Computed values

Cu3BrI2 (Cc); DFT (PBE); volume: 26.5 Å³ per atom
Y4Sc3GaN8 (P2/m, #10); PET-OMat-S (machine-learned potential); volume: 13.0 Å³ per atom
KBiHf2O6 (Amm2, #38); PW91; volume: 14.4 Å³ per atom
Li2NiMn3O8 (R-3m, #166); MACE-MPA-0 (machine-learned potential) (remark: not the ground state); volume: 10.3 Å³ per atom
tungsten phosphide (Fm-3m, #225); PET-OMat-S (machine-learned potential); volume: 15.4 Å³ per atom [lab value: WP (Pnma): volume 14.39 Å³/atom (diffraction)]
gallium orthophosphate (I-4, #82); DFT (PBE); volume: 15.6 Å³ per atom [lab value: GaPO4 (P3121): volume 12.74 Å³/atom (293 K, diffraction)]
AuInI4 (C2/m, #12), at a pressure of 4 GPa; PBE+D3(BJ); volume: 30.3 Å³ per atom
VWO5 (I4mm, #107), at a pressure of 7.5 GPa; DFT (PBE); volume: 16.0 Å³ per atom
manganese aluminum boride MAB phase (Cmmm, #65); DFT (PBE); volume: 9.1 Å³ per atom [lab value: volume 9.35 Å³/atom (diffraction)]
SnSi7 (P-4m2, #115); GFN1-xTB (tight binding); volume: 23.0 Å³ per atom
CuGaO2 (P3m1), at 2 GPa; DFT (PBE); volume: 12.2 Å³ per atom [lab value: CuGaO2 (R-3m) at ambient pressure: volume 11.32 Å³/atom (diffraction)]
HfZr2TiO8 (I-42m, #121), -3% axial strain in the [100] direction; DFT (r2SCAN); volume: 10.8 Å³ per atom